Computed values

## tetragonal potassium hexabromorhenate(IV) (K2ReBr6) (No. 87)
r²SCAN+rVV10 results
atomic volume: 30 Å³ per atom
expt.: K2ReBr6 (Fm-3m): volume = 31.65 Å³/atom (diffraction)

## cubic RbAuF3 (No. 221)
DFT (r2SCAN) results
modulus of rigidity: 13 GPa
Young's modulus E: 38 GPa

## rhombohedral LuAgS2 (No. 166)
DFT (r2SCAN) results
modulus of rigidity: 15.6 GPa
Young's modulus E: 43.7 GPa

## NaScSbBr7 (P-1)
hybrid DFT (HSE06) results
calculated band gap: 3.9 eV

## tetragonal Yb5Ag3 (No. 140)
DFT (r2SCAN) results
atomic volume: 27 Å³ per atom
expt.: volume = 29.33 Å³/atom (diffraction)

## orthorhombic BiSc3O4Cl4 (No. 35)
r²SCAN+rVV10 results
formation energy per atom: -2.8 eV per atom

## Ta3Mn8Al5 (Pm-3m)
DFT (r2SCAN) results
atomic volume: 15 Å³ per atom

## tetragonal tungsten digermanide (WGe2) (No. 139), compare: elements
RPBE results
V_RPBE: 15.69 Å³ per atom
energy of formation E_f at the RPBE level: 0.117 eV per atom

## AcCdInO4 (Pnma)
DFT (r2SCAN) results
crystallographic density Dx: 7.16 g/cm³
energy relative to competing phases: 121 meV atom⁻¹
cohesive energy (E_coh): 4.85 eV per atom

## hexagonal Hf3Ir2PdAl3 (No. 189)
DFT (r2SCAN) results
formation energy per atom: -0.9 eV per atom

## tetragonal MnOF (No. 92)
r²SCAN+U results
degree of spin polarisation of a current flowing in the best direction: 0.0 %
maximal altermagnetic spin-splitting energy: 0.00 eV
average altermagnetic (AM) splitting of opposite-spin bands: 0.000 eV
energy gain of the most stable altermagnetic configuration over the lowest non-altermagnetic one: -25.2 meV per magnetic atom

## tetragonal Tl2HfI6 (No. 128)
hybrid DFT (HSE06) results
calculated minimum direct band gap: 2.91 eV